Calculated properties

formula & space group & method & result & experiment \\
\hline
Fe1 Ni1 & R$\bar{3}$m, No. 166 & PBEsol & a-axis lattice constant 2.472 Å; lattice constant c 12.21 Å; density ρ 8.832 g/cm3; average nearest-neighbor distance ⟨d$_{NN}$⟩ 2.472 Å; minimum distance between any two atoms 2.472 Å & Fe1 Ni1 (tetrataenite, P4/mmm): density = 8.28 g/cm³ \\
Li1 Mg1 Pt1 Sn1 & F$\bar{4}$3m, No. 216 & PBEsol & a-axis lattice constant 6.415 Å; density ρ 8.679 g/cm3; average nearest-neighbor distance ⟨d$_{NN}$⟩ 2.778 Å; minimum distance between any two atoms 2.778 Å & a = 6.397 Å (diffraction) \\